First-principles data

Ti2Co3NiSiGe3 [P1, No. 1] was studied in DFT (PBEsol), where its cell volume per atom equals 13.3 Å^3/atom.

intermetallic CrRh2Pb [I4/mmm, No. 139] was studied in DFT (r2SCAN), where its cell volume per atom equals 15.9 Å^3/atom.

Within N12, InAlAsSb [Pmmn, No. 59] is found to have a cell volume per atom of 21.6 Å^3/atom.

Within CHGNet 0.3.0 (machine-learned potential), Y3PdNiCuSi3 [P-6, No. 174] (-1.2% (0001) biaxial strain) is found to have a cell volume per atom of 17.9 Å^3/atom.

Within PET-MAD-S 1.6 (machine-learned potential), intermetallic NbAuIn [P6_3/mmc, No. 194] is found to have a cell volume per atom of 18.8 Å^3/atom.

Within DFT (PBEsol), calcium gallium oxide (CaGa4O7) [C2/c, No. 15] (+0.5% uniaxial strain parallel to [010]) is found to have a cell volume per atom of 13.6 Å^3/atom. In the lab, unstrained CaGa4O7 (C2/c) shows a volume of 13.36 Å³/atom (diffraction).

Sn5SSe4 [I4/m, No. 87] was studied in PET-OMat-S (machine-learned potential), where its cell volume per atom equals 27.2 Å^3/atom.

Within r2SCAN+D3(BJ), lead fluoride (PbF4) [C2/c, No. 15] (remark: doubtful: two programs disagree under rVV10) is found to have a cell volume per atom of 12.1 Å^3/atom. In the lab, PbF4 (I4/mmm) shows a volume of 14.48 Å³/atom (diffraction).

Within HSE06+D3(BJ), C2Cl4N3P [Cmcm, No. 63] (external pressure of 6 GPa) is found to have a cell volume per atom of 15.5 Å^3/atom.

Within HISS, Sr2Ni2SnSi3 [Cm] (-0.75% uniaxial strain along [100]) is found to have a cell volume per atom of 19.3 Å^3/atom.

intermetallic VNi [I4_1/amd, No. 141] was studied in DFT (PBEsol), where its cell volume per atom equals 11.7 Å^3/atom.

Within DFT-LDA, La4Zn2Al [R-3m] is found to have a cell volume per atom of 27.2 Å^3/atom.

Within BEEF-vdW, Hg7S2Te5 [R3m, No. 160] (external pressure of 1.5 GPa) is found to have a cell volume per atom of 33.8 Å^3/atom.

Within DFT (PBEsol), intermetallic NbV5 [P-3m1, No. 164] (-2% uniaxial strain parallel to [0001]) is found to have a cell volume per atom of 13.7 Å^3/atom.

D024 TiPt3 [P63/mmc] (-1% biaxial strain in the (0001) plane) was studied in DFT (r2SCAN), where its cell volume per atom equals 14.9 Å^3/atom. In experiments on unstrained TiPt3 (P-3m1), the volume is 14.61 Å³/atom (diffraction).

Within DFT (PBEsol), In3B5P6As2 [R3m, No. 160] is found to have a cell volume per atom of 15.9 Å^3/atom.

Cu2CdSnS3Se [Cc] was studied in PET-OMAD-S (machine-learned potential), where its cell volume per atom equals 21.5 Å^3/atom.

Within r2SCAN+D4, In3Ga3NP4As [P1, No. 1] (+0.75% (010) biaxial strain) is found to have a cell volume per atom of 21.4 Å^3/atom.

Ge2OF2 [P4_2/nmc, No. 137] was studied in SevenNet-l3i5 (machine-learned potential) (remark: doubtful: it relaxed to a cell whose proportions differ from the given one's by over 8%), where its cell volume per atom equals 17.9 Å^3/atom.

KAgPtF6 [P312] (-1% biaxial strain in the (0001) plane) was studied in DFT (r2SCAN), where its cell volume per atom equals 17.5 Å^3/atom.

Within DFT (r2SCAN), intermetallic PdNiSn4 [P4/mmm, No. 123] (+1.5% uniaxial strain parallel to [001]) is found to have a cell volume per atom of 21.6 Å^3/atom.

francium platinum fluoride (Fr2PtF5) [P4/mmm, No. 123] was studied in PET-MAD-S 1.6 (machine-learned potential), where its cell volume per atom equals 22.5 Å^3/atom.

lanthanum nickel ruthenium germanide (LaNiRuGe2) [I-4m2, No. 119] was studied in DFT (r2SCAN), where its cell volume per atom equals 18.1 Å^3/atom.

intermetallic MgSnBi2 [I-42d, No. 122] was studied in DFT (PBEsol), where its cell volume per atom equals 37.3 Å^3/atom.